formula & space group & system & experiment & functional & remark & result \\
\hline
vacancy-ordered double perovskite Cs2SnCl6 & Fm-3m & +0.5% biaxial strain in the (001) plane & unstrained Cs2SnCl6 (Fm-3m): volume 30.77 Å³/atom (diffraction) & DFT-PBEsol & - & atomic volume 30.9 A^3/atom \\
WNbC & Pmn21, #31 & on the lattice of VWC & - & DFT (r2SCAN) & - & density of states N(E) averaged over approximately EF ± 0.2 eV 0.359 states/eV per atom; Drude ħω_p (rms average over x, y and z) 5.819 eV; direction-averaged ρλ 9.984 10⁻¹⁶ Ω m² \\
OsSe2 & P42/mnm, #136 & - & - & DFT-PBEsol & - & density of states N(E) averaged over approximately EF ± 0.2 eV 0.346 states/eV per atom \\
Al2TaNb & I4/mmm, #139 & - & - & DFT-PBEsol & - & ΔEf -0.25 eV/atom \\
TlCl & Fm-3m, #225 & - & TlCl (Pm-3m): volume 29.68 Å³/atom (diffraction) & DFT (r2SCAN) & - & atomic volume 33.2 A^3/atom \\
W7Ta & Im-3m, #229 & - & - & EAM (force field) & - & Hill-averaged shear modulus GH 144.1 GPa; polycrystalline Young's modulus (Hill) 371.2 GPa; C11 473.5 GPa; C12 202.4 GPa; C44 150.0 GPa; Poisson's ratio (Voigt–Reuss–Hill average) 0.289 \\
D022 TiAl3 & I4/mmm & +2% uniaxial strain along [110] & - & DFT (r2SCAN) & - & e-ph coupling constant 0.183; electron mean free path λ (300 K) 14.22 nm \\
InAl3 & I4/mmm, #139 & - & - & rSCAN & - & density of states N(E) averaged over approximately EF ± 0.4 eV 0.396 states/eV per atom; enthalpy of mixing ΔH_mix with respect to pure I4/mmm indium and I4/mmm aluminum 174.1 meV atom⁻¹ \\
WC-type ZrS & - & - & - & optB88-vdW & - & density of states N(E) averaged over approximately EF ± 0.2 eV 0.128 states/eV per atom \\
PbCa3Se4 & Pm-3m, #221 & - & - & vdW-DF-C09 & - & ΔEf -1.81 eV/atom \\
Al & - & +0.5% uniaxial strain along [110] & unstrained Al (Fm-3m): volume 16.60 Å³/atom (diffraction) & MEAM (force field) & - & atomic volume 16.6 A^3/atom \\
L12 Pt3Y & Pm-3m, #221 & +2% biaxial strain in the (001) plane & - & DFT (r2SCAN) & - & density of states N(E) averaged over approximately EF ± 0.2 eV 0.677 states/eV per atom; Fermi-surface average of vF 4.138 10⁵ m/s; Drude ħω_p (rms average over x, y and z) 4.881 eV; Drude plasma frequency for light polarized in the basal plane 4.788 eV; ħω_p,c 5.061 eV; direction-averaged ρλ 11.38 10⁻¹⁶ Ω m² \\
hcp Hf & P63/mmc, #194 & +2% biaxial strain in the (0001) plane & unstrained Hf (hcp, P63/mmc): resistivity 35.1 μΩ cm (298 K) & DFT-PBEsol & - & bulk resistivity at room temperature 31.4 μΩ·cm \\
β-cristobalite SiO2 & I-42d, #122 & - & SiO2 (P3221): volume 13.03 Å³/atom (diffraction) & PET-OMAD-S (machine-learned potential) & - & atomic volume 15.2 A^3/atom \\
Cu & - & -1.6% biaxial strain in the (001) plane & - & rVV10 & - & basal-plane ρλ 6.819 10⁻¹⁶ Ω m²; (ρλ)_c 6.697 10⁻¹⁶ Ω m²; strain energy 2.757 meV atom⁻¹; mean in-plane stress σ∥ (positive = tensile) -2.276 GPa \\
W2MoC3 & P-6m2 & - & - & DFT-PBE & - & atomic volume 10.5 A^3/atom \\
TaNb2 & I4/mmm & - & - & DFT-PBEsol & - & C13 146.9 GPa; C33 281.1 GPa; C44 36.39 GPa; Drude ħω_p (rms average over x, y and z) 8.328 eV; Drude plasma frequency for light polarized in the basal plane 8.572 eV; ħω_p,c 7.815 eV \\
Ag2In3 & P-3m1 & - & - & MACE-MPA-0 (machine-learned potential) & - & ΔEf 0.00 eV/atom \\
CdTi2 & I4/mmm, #139 & -0.8% biaxial strain in the (001) plane & unstrained CdTi2 (I4/mmm): a = 2.865, c = 13.42 Å (powder, X-ray diffraction) & DFT-PBEsol & - & lattice parameter a 2.794 Å; length of lattice vector c 13.42 Å; calculated density 6.596 g/cm3; mean nearest-neighbour distance 2.790 Å; smallest first-neighbour distance of titanium 2.788 Å; longest Ti bond length in the first coordination shell 3.087 Å \\
Al2SrGe2 & P-3m1, #164 & - & - & DFT-PBEsol & - & ΔEf -0.42 eV/atom \\
YScIn2N4 & R3m & - & - & PET-OMat-S+D3(BJ) (machine-learned potential) & - & Hill-averaged shear modulus GH 102.8 GPa; polycrystalline Young's modulus (Hill) 257.1 GPa; C11 329.3 GPa; C12 105.1 GPa; C13 90.71 GPa; C33 319.1 GPa \\
TiAgCu2 & I-4m2 & - & - & DFT-PBEsol & - & calculated Eg 0.00 eV \\
NbZrCN & P3m1, #156 & - & - & DFT (r2SCAN) & - & basal-plane ρλ 35.37 10⁻¹⁶ Ω m²; (ρλ)_c 17.37 10⁻¹⁶ Ω m² \\
wurtzite ZnS & - & - & ZnS (F-43m): highest zone-centre phonon 277 cm⁻¹ (Raman scattering at room temperature) & PET-OMat-S (machine-learned potential) & without LO-TO splitting & ω_max(Γ) 323 cm-1 \\
AgTlI2 & I4/mcm & - & volume 33.30 Å³/atom (diffraction) & DFT (r2SCAN) & - & atomic volume 34.4 A^3/atom \\
InScN2 & P4/mmm, #123 & - & - & WC & - & calculated Eg 0.59 eV \\
Sr & Fm-3m & - & a = 6.084 Å (ccp, 298 K), density 2.58 g/cm³ (fcc, 298 K, uncertain) & DFT (r2SCAN) & - & lattice parameter a 6.102 Å; calculated density 2.561 g/cm3; mean nearest-neighbour distance 4.315 Å; average distance from Sr to its 12 nearest neighbors 4.315 Å \\
beta-Sn & I41/amd & - & - & DFT (r2SCAN) & - & density of states N(E) averaged over approximately EF ± 0.2 eV 0.448 states/eV per atom; Fermi-surface average of vF 13.29 10⁵ m/s; Drude ħω_p (rms average over x, y and z) 9.092 eV; Drude plasma frequency for light polarized in the basal plane 9.348 eV; ħω_p,c 8.555 eV; direction-averaged ρλ 8.622 10⁻¹⁶ Ω m² \\
Hg4TeSe3 & P-43m, #215 & - & - & DFT-PBEsol & - & ΔEf -0.18 eV/atom \\
WRuN & P4/nmm, #129 & - & - & DFT-PBEsol & without LO-TO splitting & ω_max(Γ) 639 cm-1 \\
Heusler InCu2Sc & - & - & - & DFT-PBEsol & without LO-TO splitting & ω_max(Γ) 239 cm-1 \\
AlIn2NP2 & Imm2, #44 & - & - & SevenNet-l3i5 (machine-learned potential) & - & incompressibility 82 GPa \\